Computed values

[GLLB-SC] Na3As-type Na3Sb: hole mass (harmonic mean over directions) = 0.450 m_e
[GW (G₀W₀@PBEsol)] As1 Ga1: calculated band gap = 1.19 eV [observed: band gap 1.43 eV (zincblende)]
[rSCAN] AlIn in P4/mmm: volume = 21.5 Å³ per atom
[GGA-PBEsol] Ca2 N2 Pb1 in I4/mmm, #139 (remark: doubtful): density of states within about 0.2 eV of the Fermi level = 0.246 states/eV per atom
[GGA-PBEsol] Mg1 O2 Zn1 in P-6m2, #187, uniaxially strained by -1% along [1-100]: lattice constant a = 3.451 Å, lattice constant c = 4.288 Å, density = 4.532 g/cm³, mean distance to the nearest neighbour = 2.000 Å, shortest distance from Zn to its first shell of neighbours = 2.001 Å, longest distance from Zn to its first shell of neighbours = 2.144 Å
[GGA-PBEsol] CaF2-type PtGa2: electron-phonon coupling constant λ = 0.659, electrons' mean free path at 300 K = 7.751 nm
[LDA] 2H-AgInO2: volume = 14.1 Å³ per atom [observed: AgInO2 (R-3m): volume 14.63 Å³/atom (diffraction)]
[HSE06@PBE] beta-NaN3: calculated band gap = 5.30 eV
[GGA-PBEsol] TiAl3 in Fmmm: lattice constant a = 5.395 Å, lattice constant b = 5.400 Å, lattice constant c = 8.552 Å, density = 3.434 g/cm³, mean distance to the nearest neighbour = 2.698 Å, mean distance from Ti to its 12 nearest neighbours = 2.810 Å [observed: TiAl3 (I4/mmm): density 3.4 g/cm³]
[GGA-PBEsol] Mo3 Ti1 in P4/mmm, #123: resistivity times mean free path, ρλ (mean over directions) = 6.199 10⁻¹⁶ Ω m², resistivity times mean free path, ρλ (in the basal plane) = 6.330 10⁻¹⁶ Ω m², resistivity times mean free path, ρλ (along c) = 5.951 10⁻¹⁶ Ω m², Poisson's ratio (Hill average) = 0.347, longitudinal speed of sound in a polycrystal = 6.127 km/s, transverse speed of sound in a polycrystal = 2.962 km/s
[GGA-PBEsol] K1 S2 Y1 in R-3m, #166, keeping the KBiS2 lattice: mean distance to the nearest neighbour = 2.889 Å, mean distance from the Y site to its 6 nearest neighbours = 2.773 Å
[SevenNet-0 (machine-learned potential)] cubic ZnS, (001) in-plane biaxial strain of -1.2%: energy relative to the unstrained cell = 1.638 meV/atom, mean in-plane stress, positive in tension = -1.080 GPa
[GGA-PBEsol] Cs1 O1 in P63/mmc, #194: lowest optical phonon at the zone centre (negative if imaginary) = 36.94 cm⁻¹
[GW (G₀W₀@PBE)] zinc blende BP, external pressure of 5 GPa: calculated band gap = 1.87 eV [observed: BP (zinc blende, F-43m) at ambient pressure: band gap 2.0 eV]
[GGA-PBEsol] delafossite ScCuO2 in R-3m: shear modulus (Hill average) = 46.27 GPa, Young's modulus (Hill average) = 125.8 GPa, elastic constant C11 = 217.6 GPa, elastic constant C12 = 72.16 GPa, elastic constant C13 = 108.8 GPa
[LDA] B1 NaBr, (110) in-plane biaxial strain of -1.5%: hole mass (harmonic mean over directions) = 0.956 m_e, energy relative to the unstrained cell = 1.794 meV/atom, mean in-plane stress, positive in tension = -0.796 GPa